Within DFT-PBEsol, SiGe3O8 [C2] is found to have an orientationally averaged effective hole mass (harmonic average) of 2.784 mₑ.

rhombohedral AlBiInP [R3m] was studied in AM05 (remark: doubtful: it includes the strain energy of another functional's geometry), where its formation energy from the elements equals 0.0 eV/atom.

trigonal CdHgS$_4$Zn$_2$ [P3m1] (biaxial ε$_∥$ = -2%, (0001) plane) was studied in DFT-PBE, where its average volume per atom equals 23 Å³ per atom.

Within DFT-r2SCAN, CdZnSe2 [P63mc] (+3% biaxial strain in the (0001) plane) (remark: without LO-TO splitting) is found to have a highest Γ-point phonon frequency of 228 1/cm.

rhombohedral Si$_5$WZr$_4$ [R$\bar{3}$m] (4 GPa) was studied in DFT-r2SCAN, where its average volume per atom equals 18 Å³ per atom.

orthorhombic Na$_2$O$_5$Si$_2$ [Ccc2] (biaxial ε$_∥$ = +0.5%, (001) plane) was studied in MACE-MPA-0 (machine-learned potential), where its average volume per atom equals 14 Å³ per atom. In experiments on unstrained Na2O5Si2 (P21/c), the volume is 13.64 Å³/atom (diffraction).

cubic perovskite BaO$_3$Zr (uniaxially strained by +1.6% along [111]) was studied in DFT (LDA), where its average volume per atom equals 15 Å³ per atom. Measurements on unstrained BaO3Zr (Pm-3m) find a volume of 14.73 Å³/atom (diffraction).

SrCaTi2O6 [I-42m] was studied in DFT-HSE06, where its calculated E$_g$ (direct) equals 3.632 eV.

rhombohedral ordered Sn$_{0.125}$Ge$_{0.125}$Si$_{0.75}$ [R3m] (1 GPa) was studied in GFN1-xTB (tight binding), where its average volume per atom equals 23 Å³ per atom.

monoclinic AlBN$_4$Y$_2$ [Pm] was studied in DFT-PBEsol (remark: without LO-TO splitting), where its highest Γ-point phonon frequency equals 1069 1/cm.

Within DFT (LDA), orthorhombic ordered Zr$_{1.5}$Hf$_{1.5}$N$_4$ [Imm2] (remark: doubtful: it includes the strain energy of another functional's geometry) is found to have a formation energy from the elements of -1.9 eV/atom.

Within DFT-r2SCAN, delafossite AgInO$_2$ [R$\bar{3}$m] is found to have a bulk modulus of 127 GPa.

Within DFT-r2SCAN, crednerite (CuMnO$_2$) (applied [001]–[010] shear of +1.8%) (remark: not the ground state) is found to have a maximum site-projected spin moment of 3.314 μ_B. As measured, CuMnO2 (C2/m) has an ordered moment of 3.03 μB (for Mn, roughly, at 4 K, by neutron diffraction, on a powder).

Within revTPSS, tetragonal ordered W$_{0.5}$Mo$_{0.5}$ [I4$_1$/amd] (remark: doubtful: it includes the strain energy of another functional's geometry) is found to have a formation energy from the elements of 0.0 eV/atom.

trigonal GaIn$_2$P$_3$ [P3m1] was studied in DFT-PBEsol, where its average volume per atom equals 24 Å³ per atom.

Within DFT-r2SCAN, TlTi5S8 [C2/m] (+2.4% biaxial strain in the (001) plane) is found to have an a of 18.25 Å, a b-axis lattice constant of 3.514 Å, a lattice parameter c of 8.713 Å, a crystal density of 4.312 g/cm^3, an avg. NN distance r$_{NN}$ of 2.497 Å and a shortest S–neighbor distance in the first coordination shell of 2.395 Å.

tetragonal ordered PbTe$_{0.5}$S$_{0.5}$ [P4/mmm] (applied [110]–[001] shear of +5.4%) was studied in DFT-PBEsol, where its strain energy equals 4.067 meV per atom and its τ equals 0.830 GPa.

rhombohedral N$_8$Pb$_3$Si$_3$ [R3] was studied in PBE+D3 (remark: doubtful: the gap is so narrow that the bands may be inverted), where its electron effective mass equals 0.17 mₑ.

tetragonal NiRu [P4/nmm] was studied in DFT-PBE, where its average volume per atom equals 12 Å³ per atom.

Within DFT-PBE, HfSe2 [P42/nmc] (at 2 GPa) is found to have a relative change in volume ΔV/V$_0$ of -2.388 %.

Within EAM (force field), orthorhombic Co$_2$Fe$_2$Ni$_3$Pd [Pmm2] is found to have a lowest optical phonon frequency at Γ (imaginary shown as negative) of 121.6 1/cm.

orthorhombic HfSi$_6$Ta$_5$Ti$_4$ [Amm2] was studied in DFT-PBEsol (remark: doubtful: it includes the strain energy of another functional's geometry), where its formation energy from the elements equals -0.7 eV/atom.

orthorhombic O$_4$SnZn$_3$ [Imm2] was studied in WC, where its calculated E$_g$ (direct) equals 1.897 eV.

Within DFT-PBEsol, rhombohedral C$_4$Ti$_3$W [R$\bar{3}$m] (biaxial ε$_∥$ = +2%, (0001) plane) is found to have a density of electronic states g(E) within roughly 0.2 eV on either side of the Fermi level of 0.293 states/eV per atom, a strain energy of 14.55 meV per atom and an average in-plane stress (σ$_{xx}$ + σ$_{yy}$)/2 (tensile > 0) of 11.40 GPa.

Within DFT-PBEsol, monoclinic MgO$_4$Sn$_3$ [Pm] (keeping the MgZn$_3$O$_4$ lattice) is found to have a density of electronic states g(E) within roughly 0.2 eV on either side of the Fermi level of 0.104 states/eV per atom.

Within DFT-PBE, trigonal Cl$_6$CuRb$_2$Sb [P$\bar{3}$m1] is found to have a calculated energy band gap of 1.9 eV.

orthorhombic Al$_3$As$_2$InP$_2$ [I2$_1$2$_1$2$_1$] was studied in PET-OMat-S (machine-learned potential), where its formation energy from the elements equals -0.5 eV/atom.

Within GFN1-xTB (tight binding), monoclinic Ga$_2$InN$_3$ [Cm] is found to have an average volume per atom of 14 Å³ per atom.

GaAlO3 [R-3] (+1.2% biaxial strain in the (10-10) plane) was studied in MACE-MPA-0 (machine-learned potential), where its strain energy equals 3.296 meV per atom and its average in-plane stress (σ$_{xx}$ + σ$_{yy}$)/2 (tensile > 0) equals 4.662 GPa.

Within DFT-PBEsol, HfTiZr2O8 [I-42m] (+2.25% biaxial strain in the (001) plane) is found to have a lowest optical phonon frequency at Γ (imaginary shown as negative) of 82.26 1/cm, an average high-frequency dielectric constant of 5.708, an orientationally averaged refractive index in the long-wavelength limit of 2.389 and an extraordinary minus ordinary refractive index of -0.187.

Within B3LYP, rhombohedral ordered Sc$_{0.5}$In$_{0.5}$N [R$\bar{3}$m] is found to have a calculated energy band gap of 3.5 eV.

Within DFT-PBEsol, CoPd [Cmmm] (+2% uniaxial strain along [001], other dimensions held) is found to have a calculated energy band gap of 0.0 eV. When unstrained Pd0.5Co0.5 (alloy) is measured, the band gap is 0 eV (metallic, no gap).